First-principles data

Q: What does HSE06 hybrid DFT give for Ba2La2O12W2Zn (R-3)?
A: The calculated widest gap near the Fermi level is 4.752 eV and the calculated gap between filled and empty levels is 4.752 eV.
As measured, it has a band gap of 3.75 eV (powder, diffuse reflectance).

Q: What does HSE06 hybrid DFT give for the Pb_In defect (site 2 of 2) in Al3B2In3N8 (Cmm2) (1 in every 6 substituted) (remark: doubtful: the run may have ended in a false, metastable or unconverged electronic or spin state)?
A: The calculated widest gap near the Fermi level is 0.914 eV, the calculated gap between filled and empty levels is 0.000 eV, the net spin moment of the cell is 0.000 μB and the largest spin moment on one atom is 0.000 μB.

Task: estimate the HSE06+D3(BJ) result for the Va_S^0 defect (next to 3 Sn) in Pt2S2Se4Sn (P3m1) (supercell of 36 atoms).
Answer: calculated widest gap near the Fermi level 0.363 eV and calculated gap between filled and empty levels 0.363 eV

Q: What does r2SCAN meta-GGA give for BiMgO3 (R-3)?
A: The calculated widest gap near the Fermi level is 1.190 eV and the calculated gap between filled and empty levels is 1.190 eV.

Q: What does DFT (PBEsol) give for the Va_Cd^0 defect (site 3 of 7) in Cd7MgS4Se4 (P1) (supercell of 32 atoms)?
A: The calculated widest gap near the Fermi level is 1.126 eV and the calculated gap between filled and empty levels is 0.000 eV.

Task: estimate the HSE06 hybrid DFT result for the Au_Si defect in chalcopyrite magnesium silicon arsenide (1 in every 8 substituted).
Answer: calculated widest gap near the Fermi level 1.354 eV and calculated gap between filled and empty levels 0.000 eV
Experiment gives undoped MgSiAs2 (I-42d) a band gap of 1.83 eV.

Task: estimate the r2SCAN+D3(BJ) result for the Zn_Na defect (site 1 of 2) in weberite-type Na2O7Te2 (1 in every 8 substituted).
Answer: calculated widest gap near the Fermi level 1.258 eV and calculated gap between filled and empty levels 0.000 eV

Task: estimate the HSE06 hybrid DFT result for BaCu2O2 (I41/amd).
Answer: calculated widest gap near the Fermi level 2.608 eV and calculated gap between filled and empty levels 2.608 eV

Task: estimate the vdW-DF-cx result for the In_Sn defect in orthorhombic strontium stannate (Pnma) (dopant: In, 12.5%).
Answer: calculated widest gap near the Fermi level 1.985 eV and calculated gap between filled and empty levels 0.000 eV
In experiments on undoped SrSnO3 (perovskite, Pnma), the optical gap is 4.06 eV.

Q: What does DFT-LDA give for a neutral Cd vacancy in CdHgZn2Se4 (Pmm2) (32-atom cell)?
A: The calculated widest gap near the Fermi level is 0.358 eV and the calculated gap between filled and empty levels is 0.000 eV.

Task: estimate the B1WC result for the Se_S defect in braggite PdPt3S4 (1 in every 16 substituted).
Answer: calculated widest gap near the Fermi level 1.170 eV and calculated gap between filled and empty levels 1.170 eV

Q: What does SCAN0 give for In12Ga3Si2N13 (C2) (far pair) (remark: doubtful)?
A: The calculated widest gap near the Fermi level is 0.997 eV and the calculated gap between filled and empty levels is 0.997 eV.